CdSe (P6̄m2) | DFT-LDA | volume 22.1 Å³ per atom [experiment: CdSe (P63mc): volume 28.05 Å³/atom (diffraction)]
Cu₂Li₂S₄Sn (I4̄2m) | PET-OMat-S (machine-learned potential) | volume 20.0 Å³ per atom
wurtzite GaP | MACE-MPA-0 (machine-learned potential) | volume 21.0 Å³ per atom [experiment: GaP (F-43m): volume 20.24 Å³/atom (diffraction)]
BaCoPtSn₂ (P4/nmm) | DFT (PBE) | volume 23.6 Å³ per atom
CNNb₂ (P4/mmm) | SevenNet-0 (machine-learned potential) | volume 11.2 Å³ per atom
InO₆ScZn₃ (R3m) | DFT (PBE) | volume 12.9 Å³ per atom
ordered In₀.₂Sc₀.₈N (I4/m) | DFT (PBEsol) | volume 11.4 Å³ per atom
MoN₂Zr (P3̄m1), +1% biaxial strain in the (11-20) plane | DFT (PBE) | volume 11.3 Å³ per atom
AgAu₂ (Cmcm), -1% biaxial strain in the (001) plane | EAM (force field) | volume 16.7 Å³ per atom
SiO2 (I41/amd) | rev-vdW-DF2 | volume 8.8 Å³ per atom [experiment: SiO2 (P3121): volume 12.62 Å³/atom (diffraction)]
calcite-type BO₃Sc | DFT (PBEsol) | volume 10.0 Å³ per atom [experiment: volume 9.93 Å³/atom (diffraction)]
MgMn₂Te₃ (P3̄m1) | SevenNet-l3i5 (machine-learned potential) | volume 25.2 Å³ per atom
mcconnellite (CrCuO₂) | DFT (r2SCAN) (remark: not the ground state) | volume 11.0 Å³ per atom [experiment: volume 10.91 Å³/atom (diffraction)]
Ge5SiN8 (F-43m), +2% biaxial strain in the (111) plane | PET-MAD-S 1.6 (machine-learned potential) | volume 9.9 Å³ per atom
Li8SnO6 (R-3), at 9 GPa | rigid-ion Morse (force field) | volume 8.4 Å³ per atom [experiment: Li8SnO6 (R-3) at ambient pressure: volume 8.77 Å³/atom (diffraction)]
cubic SrZrO3 (Pm-3m), +3% biaxial strain in the (111) plane | MACE-MPA-0 (machine-learned potential) | volume 15.3 Å³ per atom [experiment: unstrained SrZrO3 (Pnma): volume 13.79 Å³/atom (diffraction)]
elpasolite Cl₆Cs₂LiY, +1% uniaxial strain along [110] | DFT (PBEsol) | volume 27.9 Å³ per atom [experiment: unstrained Cl6Cs2LiY (Fm-3m): volume 28.82 Å³/atom (diffraction)]
Ge3Si3N8 (C2), +1.2% biaxial strain in the (010) plane | DFT (PBE) | volume 10.8 Å³ per atom
AsBiCa₄ (I4mm) | PBE+D3 | volume 30.0 Å³ per atom
ordered Cd₀.₅Zn₀.₅Te (P3m1), at 6 GPa | bond-order (force field) | volume 27.5 Å³ per atom
ordered W₀.₅Mo₀.₅Co₃ (P6̄m2), at 5 GPa | DFT (PBE) | volume 11.3 Å³ per atom
GeNi₂O₄ (Fd3̄m), +0.8% biaxial strain in the (001) plane | rigid-ion Morse (force field) | volume 10.2 Å³ per atom
ordered In₀.₄Al₀.₆As (R3m), +3% biaxial strain in the (0001) plane | DFT-LDA | volume 25.4 Å³ per atom
Ba₂NbO₆Zr (P4/mmm) | SevenNet-l3i5 (machine-learned potential) | volume 14.9 Å³ per atom
Si₂Sn (P3m1) | PET-OMAD-S (machine-learned potential) | volume 24.5 Å³ per atom
S₄Se₄Sn₃Zr (P3m1), +2.4% biaxial strain in the (0001) plane | PBE+D3(BJ) | volume 24.5 Å³ per atom
Co₃Fe₂Pt₃ (P4mm), +1.6% biaxial strain in the (001) plane | DFT (PBEsol) | volume 12.7 Å³ per atom
AgAlSSe (Cc) | DFT (PBEsol) | volume 22.3 Å³ per atom
ordered Na₀.₅Li₀.₅TaO₃ (R3) | DFT (PBE) | volume 12.5 Å³ per atom
BiSe₄V (Cm) | PBE+D3(BJ) | volume 23.1 Å³ per atom
Ba₂O₆PbZr (Fm3̄m), +1.5% biaxial strain in the (111) plane | DFT (r2SCAN) | volume 15.6 Å³ per atom
HgY (Pm3̄m) | DFT (PBEsol) | volume 24.6 Å³ per atom [experiment: volume 24.96 Å³/atom (diffraction)]